DFT results

crystal, space group, case, functional, volume per atom [Å^3/atom], observed
tetragonal CoSc4, #87, "biaxial ε_∥ = +0.5%, (100) plane", DFT (PBEsol), 20, -
monoclinic Br2ISc, #12, -, DFT-LDA, 31, -
monoclinic ordered In0.2Ga0.6Al0.2As0.4Sb0.6, #8, pressurized to 3 GPa, r2SCAN meta-GGA, 26, -
tetragonal AgZn2Zr3, #99, -, r2SCAN meta-GGA, 19, -
rhombohedral ordered MgS0.5Se0.5, #166, -, DFT (PBEsol), 19, -
orthorhombic NiPd2Ti, #22, -, PET-OMat-S (machine-learned potential), 14, -
orthorhombic Ag2CuTa4, #65, -, EAM (force field), 17, -
8H-zinc sulphide, -, "biaxial ε_∥ = -1.2%, (10-10) plane", r2SCAN meta-GGA, 19, "unstrained ZnS (8-layer polytype, P63mc): volume 19.71 Å³/atom (diffraction)"